Simulation summary

At the PBEsol level, the (110) surface of rock-salt CsCl [Fm-3m] (14.6 Å film) shows an electron affinity of 1.2 eV.
According to PBE, the Ta$_{\mathrm{Zr}}$ defect (6-fold site) in Zr$_2$SSe$_2$Te [P3m1, no. 156] (1 in 8) (remark: doubtful: it includes the strain energy of another functional's geometry) has a substitution energy E$_{sub}$ of 1.6 eV.
In experiments on TaS2 (P63/mmc), the work function is 5.6 eV. At the PBE level, a free-standing 2D crystal of 2H-tantalum(IV) sulfide (2 layers) shows an E$_{vac}$ − E$_F$ of 6.0 eV.
According to MACE-MPA-0 (machine-learned potential), the As$_{\mathrm{Te}}$ defect in 1T-platinum ditelluride (1 in 18) (remark: doubtful: it includes the strain energy of another functional's geometry) has a substitution energy E$_{sub}$ of 0.5 eV.
According to r2SCAN, the (100) surface of NbSiAs [P4/nmm, no. 129] (7.0 Å film) has a N(E) within ~0.2 eV of E$_F$ of 0.530 states/eV per atom.
According to LDA, Ag$_3$Sn [R-3m, no. 166] has a N(E) within ~0.4 eV of E$_F$ of 0.317 states/eV per atom.
At the LDA level, a neutral O interstitial in r-BN [R3m] (50-atom cell, N-rich) (remark: doubtful: it includes the strain energy of another functional's geometry) shows an E$_{form}$ of 1.2 eV.
According to PBEsol+D3(BJ), the (100) surface of Ca2Au2Pb [P4/mbm] (7.9 Å film) (remark: doubtful) has a N(E) within ~0.2 eV of E$_F$ of 0.587 states/eV per atom.
Experimentally, TlI (Cmcm) has an electron affinity of 3 eV. According to revPBE, the (001) surface of TlI [Fm-3m] (14.2 Å film) has an electron affinity of 2.7 eV.
At the LDA level, the F$_{\mathrm{O}}$ defect in thenardite (sodium sulphate) [Fddd, no. 70] (1 in 16) shows a total magnetic moment per cell of 1 μ_B and a largest local magnetic moment (spin contribution) of 0.386 μ_B.
According to LDA, the (11-20) surface of TiWC$_2$ [R-3m, no. 166] (6.0 Å film) has a N(E) within ~0.2 eV of E$_F$ of 0.435 states/eV per atom.
In experiments on NaBiS2 (alloy, Fm-3m), the band gap is 1.4 eV (nanostructure, optical absorption). At the HSE06 level, the (11-20) surface of NaBiS2 [R-3m] (8.0 Å film) shows a calculated E$_g$^dir of 2.704 eV.
At the HSEsol level, S substituting for N (next to 2 Ge and 1 Si) in GeSiN2O [P21] (12.5% S) shows a calculated widest band gap in the vicinity of the Fermi level of 2.026 eV, a calculated energy separation between the highest filled and lowest empty states of 1.455 eV, a total magnetic moment per cell of 1 μ_B and a largest local magnetic moment (spin contribution) of 0.318 μ_B.
According to PET-OMat-S+D3(BJ) (machine-learned potential), BiSb$_3$Se$_2$Te$_4$ [Cm, no. 8] has a mean atomic volume of 30 A^3/atom.
In experiments on the (110) surface of GaAs (F-43m), the surface energy is 0.86 J/m² (zinc-blende, (110) face). At the r2SCAN level, the (110) surface of GaAs (gallium(III) arsenide) (6.0 Å film) shows a surface formation energy of 0.8 J/m².
In the lab, bulk SiC (cubic 3C zincblende, F-43m) shows a band gap of 2.4 eV. According to HSE06@PBE, the (110) surface of 3C-SiC [F-43m] (6.2 Å film, hydrogen-capped) has a calculated VBM–CBM gap of 3.4 eV.